Task: estimate the r2SCAN+U result for La2CeO4S (R-3m).
Answer: calculated least direct gap 2.07 eV

Task: estimate the PBE electron-phonon scattering with PBE bands corrected to HSE06, in an energy-diffusion equation result for 10 µm of 2H-AlGaN2, doped to 2e15 cm⁻³.
Answer: electrons' drift velocity at breakdown 0.988 10⁷ cm/s

Task: estimate the HSE06+D3 result for ThZnAsN (R3̄m).
Answer: volume 18.4 Å³/atom

Task: estimate the r2SCAN result for LiLaSb (F4̄3m).
Answer: calculated band gap 0.00 eV

Q: What does r2SCAN+D4 give for ordered GaSe₀.₅S₀.₅ (P3̄m1)?
A: The formation energy is -0.72 eV/atom.

Q: What does r2SCAN give for a (001) slab of Pt₅AgP (P4/mmm)?
A: The work function is 5.49 eV.

Q: What does our DFT code (PBEsol) give for SiO2: α-quartz with 1 F, 2 Ge and 2 O added, and 2 Si removed, in charge state −1, structure 7e777a?
A: The energy from the start is -0.80 eV.

Q: What does VASP (LDA) give for In knocked out of GaAs?
A: The displacement threshold is 11.0 eV, the least electron energy that displaces is 409 keV, the energy of the Frenkel pair is 4.69 eV and the pair's relaxation volume is -5.06 Å³.

Experimentally, PbSbO2I (alloy, I4/mmm) has a band gap of 2.48 eV (UV/Vis diffuse reflectance).
Q: What does HSE06 give for PbSbO₂I (I4mm)?
A: The calculated least direct gap is 2.65 eV.

Task: estimate the VASP (PBE+U) result for Au(100)|MgO|MnO|MnO at +2% strain.
Answer: work function 3.41 eV, ordering energy 56.1 meV, film's stress -4.05 N/m and work of separation 0.508 J/m²

Task: estimate the DFT code (PBEsol) result for MgO: MgO with 1 C and 2 O added, and 2 Mg removed, in charge state −2, structure f9fd7f.
Answer: energy from the start -0.77 eV

Q: What does PBE give for a (010) slab of BaCe₄Rh₅ (Cmcm)?
A: The surface energy is 0.15 J/m2.